Calculated properties

Measurements on Sn3N4 (γ, spinel, Fd-3m) find a Vickers hardness of 11 GPa. With PBE+D3, we obtain for beta-tin(IV) nitride (remark: doubtful) an elastic constant C44 of 35.92 GPa, a Poisson's ratio (Hill average) of 0.345, a Vickers hardness (empirical estimate) of 5.369 GPa, a longitudinal speed of sound in a polycrystal of 5.146 km/s, a transverse speed of sound in a polycrystal of 2.502 km/s and an elastic Debye temperature of 324.1 K.
Calculations on tetragonal Cu1 Ga1 Ru1 in I4mm, tetragonal (keeping the RuCuAl lattice) with DFT (PBEsol) yield a mean distance to the nearest neighbour of 2.529 Å and a mean distance from the Ga site to its 8 nearest neighbours of 2.533 Å.
With MACE-MPA-0 (machine-learned potential), we obtain for rhombohedral Hf1 O8 Si3 in R3m, rhombohedral an energy of formation of -3.03 eV per atom.
With PBE+D3(BJ), we obtain for AlB3N2P2 in Pmm2 a lattice constant a of 3.019 Å, a lattice constant b of 6.547 Å, a lattice constant c of 5.348 Å, a density of 2.346 g/cm³ and a mean distance to the nearest neighbour of 1.611 Å.
As measured, La3 Nb1 O7 (Cmcm) has a volume of 15.01 Å³/atom (diffraction). Calculations on orthorhombic La3 Nb1 O7 in Cmcm, orthorhombic with PET-OMat-S+D3(BJ) (machine-learned potential) yield a volume of 14.9 Å³ per atom.
With DFT-LDA, we obtain for cubic C1 Fe3 Ni1 in Pm-3m, cubic an energy of formation of 0.07 eV per atom.
With PW91, we obtain for monoclinic Ge3 Se3 Sn1 Te1 in Pm, monoclinic a hole mass (harmonic mean over directions) of 0.354 m_e.
As measured, TiN (Fm-3m) has a bulk modulus of 292 GPa. With revPBE, we obtain for TiN (titanium mononitride) a bulk modulus of 267 GPa.
With PBE+U, we obtain for cubic Cr4 F6 Mn3 O6 in I-43m, cubic an energy of formation of -2.22 eV per atom.
With PET-OMat-S (machine-learned potential), we obtain for Hf2TiSiO8 in I-4m2 a shear modulus (Hill average) of 76.69 GPa, a Young's modulus (Hill average) of 204.8 GPa, an elastic constant C11 of 364.7 GPa, an elastic constant C12 of 88.78 GPa, an elastic constant C13 of 138.6 GPa and an elastic constant C33 of 421.4 GPa.
Calculations on rock-salt calcium telluride with GW (G₀W₀@PBE) yield a theoretical smallest direct gap of 3.953 eV.
With SCAN, we obtain for monoclinic Hf1 Ni2 Pt1 Si4 in Pm, monoclinic a theoretical band gap of 0.00 eV.
With DFT-LDA, we obtain for hexagonal I1 P1 Ta1 in P-6m2, hexagonal (ordered P-6m2 structure with 5% unlike-atom pairs) a theoretical band gap of 0.00 eV.
With DFT (PBEsol), we obtain for rhombohedral C1 N1 Ti2 in R-3m, rhombohedral (+2.25% biaxial strain parallel to (0001)) a density of states within about 0.2 eV of the Fermi level of 0.313 states/eV per atom and a mean Fermi velocity of 6.131 10⁵ m/s.
When Ag2Te (P21/c) is measured, the formation enthalpy is -36 kJ/mol (monoclinic, 298 K). With DFT (PBEsol), we obtain for beta-Ag2Te in P21/c an energy of formation of -0.04 eV per atom.
Calculations on GaAl2N3 in Cm (Cm order with 39% unlike pairs) with DFT (PBE) yield a volume of 11.0 Å³ per atom.
Calculations on orthorhombic O8 V1 W1 Zr2 in Cmmm, orthorhombic with r2SCAN meta-GGA yield a longest distance from V to its first shell of neighbours of 2.154 Å.
With rVV10, we obtain for rhombohedral Al1 B2 N3 in R32, rhombohedral a volume of 10.9 Å³ per atom.
With DFT (PBE), we obtain for anti-CdI2-type dititanium oxide (+0.5% biaxial strain parallel to (0001)) a density of states within about 0.2 eV of the Fermi level of 0.363 states/eV per atom.
Calculations on trigonal Al3 As1 P2 in P3m1, trigonal (keeping the Ga3P2As lattice) with r2SCAN0 yield a theoretical smallest direct gap of 4.210 eV.
Calculations on trigonal Al2 Ga1 in P-3m1, trigonal (uniaxial strain ε = +3% along [0001]) with r2SCAN meta-GGA yield a volume of 16.7 Å³ per atom.
With PET-OMat-S (machine-learned potential), we obtain for orthorhombic Co1 Rh1 Ru1 Ta1 in Pmmm, orthorhombic a bulk modulus of 245 GPa.
With optB88-vdW, we obtain for cubic Cu2O (copper(I) oxide) in Pn-3m, cubic (+1.2% biaxial strain parallel to (111)) an energy relative to the unstrained cell of -0.086 meV/atom and a mean in-plane stress, positive in tension of -0.022 GPa.
With DFT (PBE), we obtain for trigonal Se3 Ta1 Te1 W1 in P3m1, trigonal a density of states within about 0.2 eV of the Fermi level of 0.477 states/eV per atom.
Calculations on trigonal Ge1 O8 Si1 Zn4 in P3m1, trigonal with SevenNet-l3i5 (machine-learned potential) (remark: without LO-TO splitting) yield a top optical phonon of 867 cm⁻¹.
Calculations on orthorhombic K1 P3 Sn3 in Pnma, orthorhombic (uniaxial strain ε = -1.2% along [010]) with PET-MAD-S 1.6 (machine-learned potential) yield a volume of 29.2 Å³ per atom.
With DFT (PBE), we obtain for ZnMg2N2 in P-3m1 a lowest optical phonon at the zone centre (negative if imaginary) of 76.99 cm⁻¹.
In the lab, unstrained SrF2 (Fm-3m) shows a static permittivity of 6.465 (300 K, capacitance at 1 kHz). Calculations on cubic SrF2 in Fm-3m (+1% biaxial strain in the (110) plane) with DFT (PBEsol) yield a static permittivity of 7.3.
With PBE+D3(BJ), we obtain for trigonal Al8 S1 Se3 Te4 in P3m1, trigonal a hole mass (harmonic mean over directions) of 0.349 m_e.
Calculations on rhombohedral Hf1 P2 Sr1 in R-3m, rhombohedral (0.5 GPa) with revPBE yield a lowest optical phonon at the zone centre (negative if imaginary) of 97.37 cm⁻¹.
Calculations on rhombohedral C7 Si6 Sn1 in R3m, rhombohedral (ε = +3% along [11-20], all other strain components zero) with PET-MAD-S 1.6 (machine-learned potential) yield an energy relative to the unstrained cell of 12.62 meV/atom and a uniaxial stress, positive in tension of 11.89 GPa.
With PET-MAD-S 1.6 (machine-learned potential), we obtain for trigonal ordered Ga0.5Al0.5As in P3m1, trigonal an energy of formation of -0.52 eV per atom.